Within r2SCAN+U fit to orders, Monte Carlo, cubic perovskite rubidium manganese trifluoride (transition: Néel) is found to have a Néel temperature from energy mapping of 76 K. In experiments on it, the Néel temperature is 82.96 K (cubic perovskite, single crystal, ultrasonic velocity and attenuation).
tetragonal CaVHO2 (No. 140) (transition: Néel) was studied in r2SCAN fit to orders, Monte Carlo, where its Néel temperature from energy mapping equals 499 K.
Within r2SCAN+U fit to orders, Monte Carlo, rhombohedral lanthanum orthoferrite is found to have a Néel temperature from energy mapping of 647 K. In the lab, LaFeO3 (perovskite, Pnma) shows a Néel temperature of 750 K (G-type).
Within r2SCAN fit to orders, Monte Carlo, triclinic RbNaIrO4 (No. 2) (transition: Néel) is found to have a Néel temperature from energy mapping of 127 K.
Within r2SCAN fit to orders, Monte Carlo, tetragonal NaMn2AsSe (No. 107) (transition: Néel) is found to have a Néel temperature from energy mapping of 664 K.
Within r2SCAN fit to orders, Monte Carlo, orthorhombic Ba2Mn3As4 (No. 38) (transition: Néel) is found to have a Néel temperature from energy mapping of 408 K.
Within r2SCAN+U+rVV10 fit to orders, Monte Carlo, monoclinic Mn3Fe2O6 (No. 12) (transition: Néel) is found to have a Néel temperature from energy mapping of 381 K.
monoclinic Rb2NiFeO4 (No. 5) (transition: Néel) was studied in r2SCAN+U fit to orders, Monte Carlo, where its Néel temperature from energy mapping equals 744 K.
orthorhombic Sr2Co2O5 (No. 62) (transition: Néel) was studied in r2SCAN+U fit to orders, Monte Carlo, where its Néel temperature from energy mapping equals 487 K. In experiments on SrCoO2.5 (Ima2), the Néel temperature is 537 K (by differential scanning calorimetry, on a polycrystal).
monoclinic Mn2F5 (No. 7) was studied in r2SCAN+U fit to orders, Monte Carlo, where its Néel temperature from energy mapping equals 180 K. Measurements on Mn2F5 (phase not stated) find a Néel temperature of 54 K (magnetic measurements).
Within r2SCAN+U fit to orders, Monte Carlo, tetragonal Ni4CoO5 (No. 87) (transition: Néel) is found to have a Néel temperature from energy mapping of 332 K.
orthorhombic LiCoF4 (No. 30) (transition: Néel) was studied in r2SCAN+U fit to orders, Monte Carlo, where its Néel temperature from energy mapping equals 103 K. Experimentally, LiCoF4 (P21/c) has a Néel temperature of 150 K (by neutron diffraction, on a powder).
CuFeO2 (Pna21) (transition: Néel) was studied in r2SCAN fit to orders, Monte Carlo, where its Néel temperature from energy mapping equals 743 K. As measured, CuFeO2 (3R delafossite, R-3m) has a Néel temperature of 14 K (upper transition, to partially disordered amplitude-modulated state).
Within r2SCAN fit to orders, Monte Carlo, PbBiCuFe2S6 (Cm) (transition: Néel) is found to have a Néel temperature from energy mapping of 674 K.
orthorhombic Li2MnTeSe (No. 24) (transition: Néel) was studied in r2SCAN fit to orders, Monte Carlo, where its Néel temperature from energy mapping equals 200 K.
trigonal Cr2CCl2 (No. 164) (transition: Néel) was studied in r2SCAN+rVV10 fit to orders, Monte Carlo, where its Néel temperature from energy mapping equals 1535 K.